compound & space group & case & functional & remark & result & experiment \\
\hline
orthorhombic perovskite MnNaF$_3$ & - & - & vdW-DF2 & - & single-crystal elastic constant C33 89.7 GPa; single-crystal elastic constant C44 20.3 GPa; single-crystal elastic constant C66 24.3 GPa & - \\
orthorhombic ScGdO$_3$ & - & based on the r2SCAN crystal structure & r²SCAN with independent particles and HSE06's gap & - & ε$_∞$ 4.08 & - \\
Tl4Nb2S11 & P-1 & - & DFT-r2SCAN & - & cohesive energy 3.81 eV/atom & - \\
D03 Mn$_3$Si & - & - & AM05 & - & atomic volume 11 Å³/atom & volume 11.71 Å³/atom (diffraction) \\
Al$_{20}$V$_2$La & Fd-3m & - & HSE06+D3 & - & total magnetic moment per atom 0.0 μ_B/atom & - \\
c-Si & - & - & HSE06+D3 & - & atomic volume 20 Å³/atom & volume 20.02 Å³/atom (298 K, diffraction) \\
La4InSbS9 & P41212 & on the r2SCAN structure & DFT-HSE06 & - & calculated band gap E$_g$ 3.2 eV & optical gap 2.07 eV \\
monoclinic Al$_{13}$Fe$_4$ & - & - & optB86b-vdW & - & cell parameter a 15.366 Å; lattice constant b 7.999 Å; unit cell dimension c 12.389 Å; angle β between lattice vectors a and c 107.69 degrees & a = 15.495, b = 8.084, c = 12.491 Å (monoclinic, powder XRD, on the paper's own axes) \\
SnGeS$_3$ & P2$_1$/c & after r2SCAN+rVV10 structural relaxation & HSE06 with spin-orbit coupling & - & calculated band gap E$_g$ 2.2 eV & band gap 2.23 eV \\
AuEuSb & P6$_3$/mmc & - & AM05 & - & Eu spin moment 6.80 μ_B & - \\
zinc-blende AlAs & F-43m & based on the r2SCAN crystal structure & LAK & - & calculated E$_g$^dir 3.11 eV & smallest direct gap 2.9 eV (300 K) \\
hexagonal ReB$_2$ & P6$_3$/mmc & - & optB88-vdW & - & heat of formation -0.4 eV/atom & - \\
matlockite-type BaClF & P4/nmm & - & r²SCAN+D3 & - & B$_0$ 49 GPa & bulk modulus 45 GPa (powder, high-pressure X-ray diffraction) \\
D022 Al$_3$Ta & I4/mmm & based on the r2SCAN crystal structure & RPA & - & heat of formation -0.3 eV/atom & formation enthalpy -95.3 kJ/mol (298 K, Knudsen effusion mass spectrometry) \\
β-HfB$_2$O$_5$ & - & - & HSEsol & - & atomic volume 8 Å³/atom & - \\
CuCsS$_6$ & P-1 & - & r²SCANh & - & atomic volume 26 Å³/atom & volume 25.24 Å³/atom (diffraction) \\
spinel Ga$_2$ZnO$_4$ & - & - & DFT-r2SCAN & - & static dielectric constant κ 10 & static permittivity 9.8 (spinel, at 9 GHz, depends on ceramic density) \\
orthorhombic IrSi & - & - & MACE-MPA-0 (a learned potential that was trained on PBE), at its own relaxed structure and not DFT's & - & atomic volume 14 Å³/atom & volume 13.99 Å³/atom (diffraction) \\
In$_2$Te$_3$ & Imm2 & - & DFT-HSE06 & - & heat of formation -0.4 eV/atom & In2Te3 (F-43m): formation enthalpy -47 kcal/mol (298 K) \\
BaCuB2O5 & C2 & - & HSE06+D3 & of the electrons alone, at long wavelengths & RI 1.72; birefringence Δn 0.178 & - \\
jadarite LiNaHSiB$_3$O$_8$ & - & - & BLYP & - & B$_0$ 51 GPa & - \\
tephroite (Mn$_2$SiO$_4$) & - & - & r²SCAN0 & - & heat of formation -2.6 eV/atom & formation enthalpy -413.5 kcal/mol (tephroite, 298 K) \\
CdI2-type VCl$_2$ & - & - & HSE06+D3 & - & V spin moment 2.46 μ_B & - \\
GaBr3 & P21/c & - & vdW-DF-cx & - & atomic volume 33 Å³/atom & volume 32.76 Å³/atom (diffraction) \\